(11-20)-oriented trigonal SrLaZn<sub>2</sub>Si<sub>2</sub> surface in P-3m1, thickness t = 8.4 Å; HISS; WF: 3.17 eV
rhombohedral strontium fluorotitanate in R-3m; PET-MAD-S 1.6+D3(BJ) (machine-learned potential); mean atomic volume: 12.7 Å^3/atom
(110)-oriented cubic MgNbCo<sub>2</sub> surface in Fm-3m, thickness t = 4.2 Å; r²SCAN+rVV10; WF: 4.22 eV
orthorhombic SrCu in Pnma, Hf dopant on a Sr site (HfSr) (7-fold site), substituted fraction x = 1/16; BEEF-vdW; DOS near E<sub>F</sub> (about ±0.4 eV): 0.622 states/eV per atom
monoclinic SiSTe in P2<sub>1</sub>/c; DFT (LDA); hole conductivity effective mass (directional harmonic mean): 1.555 mₑ
monoclinic Ga<sub>8</sub>SeS<sub>7</sub> in Cm; GW (G0W0 from PBEsol); theoretical E<sub>gap</sub>: 2.19 eV
(11-20)-oriented hexagonal Hf<sub>3</sub>Ti<sub>2</sub>In<sub>3</sub> surface in P6<sub>3</sub>/mcm, thickness t = 8.2 Å; DFT-HSE06 (remark: doubtful: it includes the strain energy of another functional's geometry); E<sub>surf</sub>: 1.87 J/m²
(11-20)-oriented trigonal Ga<sub>2</sub>Al<sub>2</sub>NP<sub>3</sub> surface in P3m1, thickness t = 9.2 Å; SCAN+rVV10; conduction band minimum below the vacuum level: 3.71 eV
BaMnAs2O8 in C2/m; DFT-r2SCAN (remark: not the ground state; doubtful); average electron effective mass: 1.79 mₑ
monoclinic CaH<sub>4</sub>SeO<sub>6</sub> in C2/c, neutral H vacancy (VH) (site 1 of 2), supercell size: 24 atoms, reference: pure elements; GAM; E<sub>form</sub>: 3.20 eV
rhombohedral RbNa<sub>2</sub>Au<sub>3</sub>Bi<sub>2</sub> in R-3m, neutral Rb vacancy (VRb), supercell size: 32 atoms, reference: pure elements; vdW-DF3-opt2; E<sub>form</sub>: 1.72 eV
tetragonal copper monoxide in P4<sub>2</sub>/mmc; DFT-HSE06; mean atomic volume: 10.9 Å^3/atom [experiment: CuO (C2/c): volume = 10.11 Å³/atom (diffraction)]
trigonal Sr<sub>3</sub>TiAl<sub>2</sub>O<sub>9</sub> in P-3m1; DFT-r2SCAN; DOS near E<sub>F</sub> (about ±0.4 eV): 0.554 states/eV per atom
(010)-oriented monoclinic Zr<sub>2</sub>Pt<sub>2</sub>Ga surface in C2/c, thickness t = 8.4 Å; DFT-HSE06 (remark: doubtful: it includes the strain energy of another functional's geometry); E<sub>surf</sub>: 1.84 J/m²
orthorhombic ScAg<sub>2</sub>Zn in Cmcm; PET-OMat-S (machine-learned potential); VRH shear modulus G: 19.44 GPa; Young's modulus (Voigt–Reuss–Hill average): 54.05 GPa; VRH Poisson's ratio: 0.390; aggregate compressional wave velocity V<sub>P</sub>: 3.816 km/s; shear sound speed (polycrystalline): 1.619 km/s; Debye temperature from elastic constants: 207.0 K
tetragonal WNi<sub>6</sub>Ga in P4/mmm, neutral Ga vacancy (VGa), 32-atom supercell; r²SCAN+SOC; DOS near E<sub>F</sub> (about ±0.4 eV): 0.602 states/eV per atom